Relaxed structures from a DFT study of interstitial Ti in La2O3 (P-3m1)

They can include metastable forms and reference structures, such as a clean host or a free molecule. Learned potentials proposed many of the starting structures, and made any amorphous part.

A periodic cell (La24O36Ti, charge -2), relaxed in HSE06 with forces of up to 0.12 eV/Å left:
61
Lattice="7.8705 0 -6.1266 -3.9353 6.8161 -6.1266 3.9353 6.8161 6.1266" pbc="T T T"
O 2.024 5.652 -8.327
O 6.066 5.843 -8.342
O 3.925 9.08 -8.323
La 4.102 4.551 -7.754
La 1.936 7.922 -7.715
La 5.807 8.021 -7.456
O 0.048 6.8 -6.432
O 5.845 3.415 -6.171
O 5.925 10.258 -6.215
O 7.863 0.043 -6.088
O 3.939 6.816 -6.147
O 2.029 10.233 -6.124
O 7.827 6.837 -5.874
La -2.067 5.58 -4.758
La 2.07 5.617 -4.835
La 0.044 9.233 -4.75
La 5.912 12.525 -4.679
La 7.985 2.183 -4.6
La 3.936 2.287 -4.64
La 5.93 5.716 -4.579
La 7.881 9.059 -4.563
La 3.769 9.097 -4.536
O 5.906 1.158 -3.988
O 7.841 4.484 -3.963
O 3.945 4.558 -3.967
O 0.043 4.76 -3.972
O -1.788 7.848 -4.016
O 1.801 7.802 -3.969
O 5.845 7.989 -3.968
O 3.989 11.406 -3.998
O 7.797 11.354 -4.008
Ti -0.002 6.823 -3.093
O 0.077 2.208 -2.182
O 3.96 2.341 -2.198
O 5.899 5.671 -2.178
O 9.82 5.7 -2.172
O 1.791 5.791 -2.176
O -0.045 8.882 -2.211
O 4.002 9.103 -2.158
O 7.814 9.054 -2.165
O 1.914 12.526 -2.177
La 3.822 4.643 -1.564
La 9.857 7.991 -1.555
La -0.009 11.236 -1.61
La 3.928 11.402 -1.603
La 2.046 1.12 -1.548
La 7.866 4.536 -1.525
La 5.888 7.936 -1.49
La -0.047 4.419 -1.421
La 2.058 8.06 -1.413
O 3.935 6.785 -0.083
O 1.968 3.426 -0.022
O 7.867 6.825 -0.01
O 1.956 10.224 -0.02
O 5.878 10.196 0.05
La 1.89 5.702 1.516
La 5.886 5.656 1.516
La 3.937 9.221 1.57
O 3.863 4.628 2.145
O 2.022 7.928 2.142
O 5.915 7.946 2.14

A periodic cell (La24O36Ti, charge -2), relaxed in DD-RSH-CAM with forces of up to 0.11 eV/Å left:
61
Lattice="7.8705 0 -6.1266 -3.9353 6.8161 -6.1266 3.9353 6.8161 6.1266" pbc="T T T"
O 3.921 6.823 -12.187
O 2.048 5.701 -8.307
O 6.069 5.871 -8.303
O 3.978 9.049 -8.319
La 4.051 4.496 -7.73
La 1.92 7.974 -7.695
La 5.794 8.035 -7.325
O 0.028 6.871 -6.441
O 5.978 10.287 -6.273
O 5.894 3.343 -6.226
O 2.067 3.445 -6.051
O 3.946 6.835 -6.096
O 2.028 10.176 -6.078
O 7.75 6.827 -5.892
La -2.107 5.539 -4.753
La 0.021 9.271 -4.836
La 3.938 2.247 -4.667
La 2.186 5.654 -4.742
La 5.895 12.523 -4.655
La 7.977 2.178 -4.567
La 7.933 9.074 -4.573
La 5.881 5.773 -4.499
La 3.762 9.021 -4.445
O -1.746 7.818 -4.075
O 5.926 1.155 -3.96
O 4.003 4.43 -3.989
O 7.845 4.47 -3.954
O 0.034 4.813 -4.022
O 1.574 7.781 -4.002
O 5.921 8.092 -4.013
O 3.978 11.41 -3.975
O 7.785 11.364 -3.965
Ti -0.061 6.831 -3.064
O 0.08 2.196 -2.242
O 3.929 2.349 -2.183
O 9.842 5.674 -2.231
O -0.084 8.842 -2.172
O 7.84 9.025 -2.164
O 1.9 12.534 -2.203
O 5.987 5.619 -2.115
O 1.608 5.81 -2.098
O 4.079 9.265 -2.065
La -0.002 11.218 -1.662
La 2.038 1.128 -1.572
La 3.83 4.774 -1.64
La 5.843 7.914 -1.554
La 9.855 7.953 -1.591
La 3.949 11.485 -1.575
La 7.92 4.52 -1.508
La 2.152 8.052 -1.509
La -0.121 4.341 -1.428
O 3.934 6.811 -0.089
O 1.855 3.383 0
O 7.951 6.76 0
O 1.968 10.271 -0.01
La 5.904 5.637 1.508
La 1.851 5.698 1.463
La 3.947 9.216 1.532
O 3.84 4.607 2.085
O 2.036 7.911 2.099
O 5.913 7.936 2.099
